Calculated properties

Compound, Space group, observed, Functional, Result
KAg2PS4, I-42m, -, HSE06, calculated least direct gap 2.62 eV
ZnCo2S4, Fd-3m, -, HSE06, calculated least direct gap 2.49 eV
InSbS4, P2/m, -, HSE06, calculated least direct gap 1.27 eV
ZnGaPS, R3m, -, HSE06, calculated least direct gap 2.59 eV
Y3VO6, Cmc21, -, HSE06, calculated least direct gap 3.08 eV; calculated band gap with spin-orbit coupling 3.08 eV
Ag2HgSiSe2S2, C2, -, r²SCANh, calculated least direct gap 1.74 eV; density 5.76 g/cm³; energy above competing phases 29 meV/atom
EuGdAlO4, I4mm, -, HSE06, calculated least direct gap 1.23 eV
Ba6ZrS8, Fm-3m, -, HSE06, calculated least direct gap 3.18 eV
Ga2S5, C2/c, -, HSE06+D3, calculated least direct gap 2.55 eV; calculated band gap with spin-orbit coupling 2.55 eV; density 3.42 g/cm³; energy above competing phases 66 meV/atom
Mg2ZnO3, Immm, -, HSE06, calculated least direct gap 5.40 eV
Ba2AgTeO6, I4/m, -, HSE06, calculated least direct gap 1.62 eV
Li3MoN3, Cmc21, -, HSE06, calculated least direct gap 3.28 eV; density 3.30 g/cm³; energy above competing phases 69 meV/atom
ZnV3O8, Iba2, -, r²SCAN+U, calculated least direct gap 1.60 eV
Cd2Si2SbAs3, C2, -, HSE06, calculated least direct gap 1.09 eV; density 5.12 g/cm³; energy above competing phases 33 meV/atom
GeAsN3, P21, -, HSE06, calculated least direct gap 4.19 eV; density 4.74 g/cm³; energy above competing phases 416 meV/atom
InGeSe3, R-3, -, HSE06, calculated least direct gap 1.91 eV; calculated band gap with spin-orbit coupling 1.71 eV; density 4.97 g/cm³; energy above competing phases -13 meV/atom
calcium indate, Pnma, "band gap 3.2 eV (powder, approximate, RuO2-loaded photocatalyst)", HSE06, calculated least direct gap 3.53 eV
Mg6SiO8, Fm-3m, -, HSE06, calculated least direct gap 6.86 eV
Cu3AsS4, I-42m, band gap 1.2 eV, HSE06, calculated least direct gap 0.88 eV; calculated band gap with spin-orbit coupling 0.71 eV
Rb2Ta4O11, R-3c, -, r²SCANh, calculated least direct gap 4.76 eV; calculated band gap with spin-orbit coupling 4.46 eV; density 8.32 g/cm³; energy above competing phases -9 meV/atom
calcite-type ScBO3, R-3c, "density 3.47 g/cm³ (calcite, X-ray)", r²SCANh, calculated least direct gap 5.87 eV; density 3.46 g/cm³; energy above competing phases -19 meV/atom
LuMoO4, P2/c, -, r²SCANh, calculated least direct gap 1.43 eV; calculated band gap with spin-orbit coupling 1.26 eV; density 7.99 g/cm³; energy above competing phases -9 meV/atom
ZrP2O6F2, P-3m1, -, HSE06+D3, calculated least direct gap 6.09 eV; calculated band gap with spin-orbit coupling 6.09 eV; density 3.17 g/cm³; energy above competing phases -34 meV/atom
Sr4BiO7, P21, -, HSE06, calculated least direct gap 2.40 eV